Computed values

Compound  Space group  Case  Method  Result  observed
CuZnSn4O10  Amm2  -  r2SCAN  electron band mass 0.26 m_0  -
ordered Ru2Ge0.5Si0.5  #187  -  PBEsol  electronic density of states near the Fermi level (within about 0.2 eV) 1.322 states/eV per atom; degree of spin polarisation around EF -30.67 %; maximum atom-resolved spin moment 0.626 μB  -
Si4Ge3C  P-43m  -  PET-MAD-S 1.6 (machine-learned potential)  mean atomic volume 18 Å³/atom  -
ZrHfSr2O6  #14  (001) plane strained biaxially by +2.4%  PBE  energy relative to the unstrained structure 13.33 meV atom⁻¹; direction-averaged in-plane stress σip (positive for tension) 6.330 GPa  -
TiPd2Te4Se2  P3m1  -  PBE+D3(BJ)  mean atomic volume 23 Å³/atom  -
TiSnC2  #166  -  r2SCAN  electronic density of states near the Fermi level (within about 0.2 eV) 0.170 states/eV per atom; Fermi velocity averaged over the Fermi surface 5.034 10⁵ m/s  -
SnPbS2  -  two-dimensional structure, in-plane εxx = εyy = +0.75%  HSE06@PBE  calculated energy gap 2.0 eV  -
ZrHfO4  Cmmm  -  revTPSS  calculated energy gap 3.7 eV  -
L12-ordered PdFe3  -  AFM, alternating (111) planes  PBEsol  mean atomic volume 12 Å³/atom  PdFe3 (Pm-3m): volume = 13.91 Å³/atom (diffraction)
AlB2N2P  #156  -  PBEsol  formation energy per atom -0.7 eV/atom  -
ZrGeSi2O8  #6  -  PBEsol  mean atomic volume 9 Å³/atom  -
YScO3  #167  -  PBE  formation energy per atom -3.3 eV/atom  -
SnHfS2Se2  #156  (0001) plane strained biaxially by -1.2%  PBE+D3(BJ)  mean atomic volume 23 Å³/atom  -
Ga6P5As  #8  -  r2SCAN  hole effective mass (harmonic mean over directions) 0.211 m_0  -
ordered MoSe0.5S1.5  -  two-dimensional structure, in-plane εxx = εyy = -0.8%  PW91  hole effective mass (harmonic mean over directions) 0.616 m_0  -
ordered Sn0.5Ge0.5Te  #11  -  rev-vdW-DF2  mean distance d_avg of the 3 nearest atoms from the Te site 3.002 Å  -
FeMnW2  #123  -  PBE  formation energy per atom 0.1 eV/atom  -
Al4PSbAs2  #82  (001) plane strained biaxially by +2.4%  PBEsol  energy relative to the unstrained structure 8.210 meV atom⁻¹; direction-averaged in-plane stress σip (positive for tension) 2.279 GPa  -
Al3AsP2  #156  -  r2SCAN  frequency of the lowest Γ-point optical mode (negative values denote imaginary frequencies) 84.06 cm-1  -
Cr2AlCuTe6  #146  -  MACE-MPA-0 (machine-learned potential)  isotropic shear modulus μ (Hill approximation) 11.65 GPa; polycrystalline Young's modulus (Hill) 31.64 GPa; elastic tensor component C11 68.86 GPa; elastic tensor component C12 25.79 GPa; elastic tensor component C13 27.25 GPa; elastic tensor component C33 43.65 GPa  -
Co3Mn  #123  (001) plane strained biaxially by +1%  MEAM (force field)  mean atomic volume 11 Å³/atom  -
In3AlAs3Bi  #38  -  PET-OMat-S (machine-learned potential)  B0 45 GPa  -
iron  #139  (001) plane strained biaxially by +1%  MACE-MPA-0 (machine-learned potential)  mean atomic volume 10 Å³/atom  unstrained Fe (Im-3m): volume = 11.76 Å³/atom (298 K, diffraction)
W2SrBaO8  #82  (001) plane strained biaxially by +1.5%  HSE06  calculated energy gap 5.9 eV  -